First-principles data

compound  symmetry  system  functional  theoretical band gap [eV]  measured
Pb2Si2CGe3  No. 6  with the lattice vectors of Sn2Si2CGe3  DFT-PBEsol  0.00  -
ReHfS2Te2  No. 44  biaxially strained by +2% in the (001) plane  DFT-PBE  0.00  -
C15 Mo2Zr  -  under uniaxial strain of +0.8% in the [110] direction  r2SCAN+rVV10  0.00  unstrained Mo2Zr (Laves, Fd-3m): band gap 0 eV (a metal, no gap)
Ga2CaAs2  No. 166  under uniaxial strain of +2% in the [11-20] direction  DFT (LDA)  0.00  -
HfPtSe2Te2  P2/m  -  RPBE  0.00  -
Cs2O6IBr  No. 8  biaxially strained by -1% in the (001) plane  PBE0@PBE  5.13  -
MoWS4  -  isolated sheet, uniaxial strain εyy = +2%, y in-plane and ⊥ shortest lattice vector  hybrid DFT (HSE06)  2.26  -
cubic strontium hafnium oxide  No. 221  under uniaxial strain of +1.6% in the [110] direction  HSE06@PBE  5.40  unstrained SrHfO3 (cubic perovskite, Pm-3m): band gap 6.1 eV
GeTiO4  No. 65  with the lattice vectors of GeSiO4  HSEsol  3.14  -
Al6As5Sb  P3m1  -  DFT-PBE  0.65  -
K4HI3  No. 123  with the lattice vectors of K4HBr3  PBE0@PBE  5.52  -
CeIr3  R-3m  -  DFT-PBEsol  0.00  band gap 0 eV (a metal, no gap)